LDA predicts that tetragonal InPtAu2 [I4/mmm, #139] has a V/N of 16.9 Å³/atom.

In experiments on MoS2 (R3m), the volume is 17.73 Å³/atom (diffraction). r²SCAN+D3(BJ) predicts that 3R-MoS2 has a V/N of 17.8 Å³/atom.